First-principles data

With HSE03, we obtain for MgRh₃In₂ (101̄0) in P3̄m1 (t_film = 7.7 Å) a theoretical energy band gap of 0.00 eV.

Calculations on Mg₂Cd₃S₂Se₃ (010) in Cm (t_film = 8.4 Å) with HISS yield a theoretical energy band gap of 3.38 eV.

Calculations on Ir2Cu2SO5 in Cm with DFT-HSE06 yield a theoretical energy band gap of 0.00 eV.

Calculations on VNiSi (100) in Pnma (t_film = 5.9 Å) with DFT-HSE06 yield a theoretical energy band gap of 0.00 eV.

With HISS, we obtain for Rb₃As₂ (110) in C2/c (t_film = 18.9 Å) a theoretical energy band gap of 0.00 eV.

Calculations on a (110) surface slab of MgYPt₂ (ca. 7 Å thick, outermost magnesium exchanged for indium) with HSE03+SOC yield a theoretical energy band gap of 0.00 eV.

In the lab, bulk Ba2ThCu2S5 (C2/m) shows a band gap of 1.86 eV (single crystal, single-crystal optical measurement). With DFT-HSE06, we obtain for Ba₂ThCu₂S₅ (010) in C2/m (t_film = 6.1 Å) a theoretical energy band gap of 1.40 eV.

With sX-LDA, we obtain for InAu₂Sb (112̄0) in P6̄m2 (t_film = 6.5 Å) a theoretical energy band gap of 0.00 eV.